First-principles data

crystal  space group  system  measured  theory  remark  result
Nb3MoO8  Cmmm  -  -  SevenNet-0 (machine-learned potential)  -  volume 12.4 Å³/atom
HgZn6O7  C2/m  -  -  PBE  -  mean distance from the Hg site to its 6 nearest neighbours 2.472 Å
CdZn5STe5  P3m1  -  -  PBEsol  -  formation energy -0.41 eV/atom
Co  I4/mmm  -  Co (Fm-3m): volume = 11.17 Å³/atom (diffraction)  EAM (force field)  doubtful: it relaxed to a cell whose proportions differ from the given one's by over 8%  volume 11.1 Å³/atom
wurtzite HgSe  -  -  HgSe (F-43m): volume = 28.07 Å³/atom (diffraction)  PBE  -  volume 30.8 Å³/atom
MoZrTiN3  P3m1  -  -  SevenNet-0 (machine-learned potential)  -  lowest optical phonon at the zone centre (negative if imaginary) 86.75 cm⁻¹
Sn2SbVO6  Pmm2  -  -  SevenNet-0 (machine-learned potential)  doubtful: it relaxed to a cell whose proportions differ from the given one's by over 8%  volume 16.6 Å³/atom
HfSeTe  -  free-standing 2D crystal, +4.8% in-plane biaxial strain  -  HSE03  -  calculated smallest direct gap 1.408 eV
Mn2SnS4  Cmmm  +2.4% biaxial strain in the (001) plane  -  r2SCAN  -  net magnetic moment 0.00 μB/atom
PbS  -  free-standing 2D crystal  -  HSE06  -  calculated smallest direct gap 2.179 eV
bcc Fe  -  (001)-plane biaxial strain: +3%  unstrained Fe (Im-3m): band gap = 0 eV (a metal, no gap)  PBE  -  calculated band gap 0.00 eV
SiSn  Imm2  -  -  HSE06  -  calculated band gap 0.45 eV
Ta5Ge3  I4/mcm  (001)-plane biaxial strain: +0.5%  -  PBE  -  density of states within about 0.4 eV of the Fermi level 0.390 states/eV per atom; energy relative to the unstrained cell 0.923 meV/atom; mean in-plane stress, positive in tension 1.794 GPa
In3GaSb4  R3m  -  -  PET-MAD-S 1.6 (machine-learned potential)  -  formation energy -0.22 eV/atom
Sc3Al2N5  C2/m  (100)-plane biaxial strain: -3%  -  PBEsol  -  calculated smallest direct gap 1.209 eV
BaSrTi2O6  Pm  -  Ba0.5Sr0.5TiO3 (alloy, Pm-3m): optical gap = 3.96 eV (film)  BLYP  -  calculated band gap 2.32 eV